Computed values

At the PET-OMat-S (machine-learned potential) level, hexagonal Ni2Si shows a mean atomic volume of 10.9 Å³ per atom. Measurements on it find a volume of 10.51 Å³/atom (diffraction).